Simulation summary

PBEsol predicts that B20 chromium monogermanide (+0.75% [111] uniaxial strain) has a theoretical electronic band gap of 0.00 eV. HISS predicts that GaCrMoC (P3̄m1) has a theoretical electronic band gap of 0.00 eV. HSE06+D3 gives He (helium) (Fm3̄m) (at 4.5 gigapascals) a theoretical electronic band gap of 20.88 eV. HSE06 predicts that TiK₂Br₄I₂ (C2/m) (at 1.5 gigapascals) has a theoretical electronic band gap of 2.26 eV. HSE06 gives Zn₃PbSSe₃ (Pmm2) (+1.5% [010] uniaxial strain, lateral dimensions fixed) a theoretical electronic band gap of 1.42 eV. HSE06 gives Cs4RbCuO2Se (P4/mmm) a theoretical electronic band gap of 2.03 eV. HISS gives NbS2 (Pa-3) a theoretical electronic band gap of 0.00 eV. In the lab, NbS2 (P63/mmc) shows a band gap of 0 eV (a metal, no gap). HSE06 predicts that Sn₃Sb₂Se₆ (P3̄1m) ([112̄0]–[0001] shear strain: +2.25%) has a theoretical electronic band gap of 0.00 eV. MS1 gives Fe₂P₂O₇ (ferrous pyrophosphate) (P2₁/c) a theoretical electronic band gap of 1.49 eV. TM gives AsSb₂Se₄ (R3̄m) a theoretical electronic band gap of 0.00 eV. rev-vdW-DF2 predicts that HfTiSnS6 (R-3) (+0.75% uniaxial strain along [11-20]) has a theoretical electronic band gap of 0.16 eV. HSE06 gives ordered InHf₀.₅Zr₀.₅F₅ (Cm) (at the lattice parameters of In₂ZrTiF₁₀) a theoretical electronic band gap of 4.17 eV.